[r2SCAN] defect chalcopyrite HgAl₂Se₄ (I4̄): mean atomic volume = 26.1 Å³ per atom [lab value: volume 24.99 Å³/atom (diffraction)]
[r²SCAN+rVV10] tetragonal ordered Sn₀.₅Ge₀.₅O₂ (P4̄2₁m): mean atomic volume = 10.6 Å³ per atom
[HSE06] Rb3AsTeSeS2 (P21/c): mean atomic volume = 38.3 Å³ per atom
[r²SCAN+rVV10] monoclinic tin tantalum tungsten oxide SnTa₄WO₁₄ (Cc), spin-paired calculation: mean atomic volume = 12.3 Å³ per atom
[r²SCAN+rVV10] triclinic Au₂SbSe₃ (P1̄): mean atomic volume = 26.4 Å³ per atom
[r2SCAN] orthorhombic Cr₆PdGa₄ intermetallic (Cmc2₁): mean atomic volume = 15.1 Å³ per atom
[r²SCAN+rVV10] orthorhombic NbNF₂ (Pbca): mean atomic volume = 11.8 Å³ per atom
[r2SCAN] monoclinic AgHg₆InSi₄O₄F₂₄ (C2): mean atomic volume = 12.2 Å³ per atom
[r²SCAN+U] cubic yttrium cobalt oxide Y₂Co₂O₇ (Fd3̄m): mean atomic volume = 10.8 Å³ per atom
[r2SCAN] orthorhombic barium zirconium silicide BaZr₄Si₂ (Pbcm): mean atomic volume = 25.3 Å³ per atom
[r²SCAN+rVV10] monoclinic barium yttrium gold selenide BaYAuSe₃ (P2₁/m): mean atomic volume = 27.3 Å³ per atom
[r²SCAN+D4] hexagonal LiCdBi intermetallic (P6₃mc): mean atomic volume = 26.0 Å³ per atom